With DFT-PBE, we obtain for fcc copper (under 9 GPa pressure) an average volume per atom of 11.4 A^3/atom. Experiment gives Cu (Fm-3m) at ambient pressure a volume of 11.79 Å³/atom (293 K, diffraction).
With PET-MAD-S 1.6 (machine-learned potential), we obtain for Ru3SiGe4 (P3m1, trigonal) an average volume per atom of 17.6 A^3/atom.
Calculations on dinickel germanide (Ni2Ge) (Pnma, orthorhombic) (-0.5% (100) biaxial strain) with DFT-PBE yield an average volume per atom of 12.0 A^3/atom.
Calculations on Hf3TiS8 (P2/m, monoclinic) (-0.75% (001) biaxial strain) with PET-OMAD-S+D3(BJ) (machine-learned potential) yield an average volume per atom of 19.2 A^3/atom.